* C₄H₁₀ in P2₁/c, #14: MGGAC (remark: doubtful) hole conductivity effective mass (directional harmonic mean) 3.310 m_0
* Cu₂Al₂SSe₃ in P1, #1: DFT-r2SCAN hole conductivity effective mass (directional harmonic mean) 0.565 m_0
* CsMg₂Ca₂As₃ in Pmmm, #47: TASK hole conductivity effective mass (directional harmonic mean) 1.054 m_0
* POBr₃ in Aem2, #39: r²SCAN+D3(BJ) (remark: doubtful) hole conductivity effective mass (directional harmonic mean) 2.140 m_0
* WS₂ in P6̄m2, #187, pressurized to 4.5 GPa: GFN1-xTB (tight binding) hole conductivity effective mass (directional harmonic mean) 0.869 m_0; vs measured: WS2 (single-layer 2H, P63/mmc): hole mass 0.45 m_e (monolayer, doped, 85 K, ARPES)
* XeC2O4F2 in C2/m: SCAN+rVV10 (remark: doubtful) hole conductivity effective mass (directional harmonic mean) 3.735 m_0
* CsBaH₃ in Pm3̄m, #221: DFT-r2SCAN hole conductivity effective mass (directional harmonic mean) 0.772 m_0
* CS₁₄ in R3̄m, #166: r²SCAN+D4 hole conductivity effective mass (directional harmonic mean) 2.590 m_0
* Si2HCl5 in P21/c: rVV10 hole conductivity effective mass (directional harmonic mean) 2.634 m_0, arithmetic mean of the Voigt and Reuss shear moduli 3.32 GPa, isotropic Young's modulus in the Voigt–Reuss–Hill (VRH) scheme 8.89 GPa, Poisson's ratio (Voigt–Reuss–Hill average) 0.338
* Pb2Lu2O5 in P4/mmm: DFT (LDA) hole conductivity effective mass (directional harmonic mean) 0.524 m_0
* GeMg₃O₄ in R3̄m, #166: MS-PBEl (remark: doubtful) hole conductivity effective mass (directional harmonic mean) 3.821 m_0
* C6H5PO3 in P21/m, at 1 GPa: vdW-DF3-opt1 hole conductivity effective mass (directional harmonic mean) 3.000 m_0
* Mg₂SiO₄ in P3̄m1, #164: rMS-RPBEl hole conductivity effective mass (directional harmonic mean) 3.411 m_0
* C₉H₅N in P1̄, #2, pressurized to 1 GPa: HISS (remark: doubtful) hole conductivity effective mass (directional harmonic mean) 3.409 m_0
* pyrite-type SiN₂, (001) biaxial strain, ε_∥ = +2.4%, ε_⊥ = 0: DFT-PBEsol (remark: doubtful) hole conductivity effective mass (directional harmonic mean) 0.709 m_0
* RbCuC₂ in P4₂/mmc, #131: DFT-PBEsol (remark: doubtful) hole conductivity effective mass (directional harmonic mean) 1.065 m_0